Simulation summary

* trirutile-type nickel tantalate: vdW-DF2 sound velocity, longitudinal 5.96 km s⁻¹, speed of sound (shear) 3.22 km s⁻¹, T$_{D}$ 457 K
* SmScO$_{3}$ (samarium scandate) in Pnma, No. 62, single point on the r2SCAN geometry: mBJ (remark: 4f levels left out) calculated band gap E$_{g}$ 5.42 eV; vs measured: SmScO3 (Pnma): band gap = 5.55 eV (film, ellipsometry)
* beta-pyrochlore RbOs$_{2}$O$_{6}$: r2SCAN V/N 14.4 Å³/atom; vs measured: volume = 14.34 Å³/atom (2 K, diffraction)
* orthorhombic copper germanate: r2SCAN0 calculated direct band gap 5.33 eV; vs measured: CuGeO3 (dehydrated dioptase type, R-3): band gap = 3.47 eV (powder, 300 K, UV-VIS reflectance)
* Zn$_{2}$MoO$_{4}$(TeO$_{3}$) in P2$_{1}$, No. 4: HSE06+D3 (remark: D3 may have made this false) V/N 13.8 Å³/atom; vs measured: volume = 14.14 Å³/atom (293 K, diffraction)
* β-KBiSe$_{2}$: r2SCAN+D3 unit cell dimension a 4.254 Å, cell length c 22.888 Å; vs measured: a = 4.264, c = 23.029 Å (298 K, synchrotron powder diffraction)
* Sc$_{5}$Pb$_{3}$ in P6$_{3}$/mcm, No. 193: revTPSS unit cell dimension a 8.487 Å, cell length c 6.122 Å; vs measured: a = 8.467, c = 6.158 Å (diffraction)
* NaYTe$_{4}$O$_{10}$ in P4$_{2}$/nbc, No. 133: r2SCAN V/N 16.9 Å³/atom; vs measured: volume = 16.82 Å³/atom (298 K, diffraction)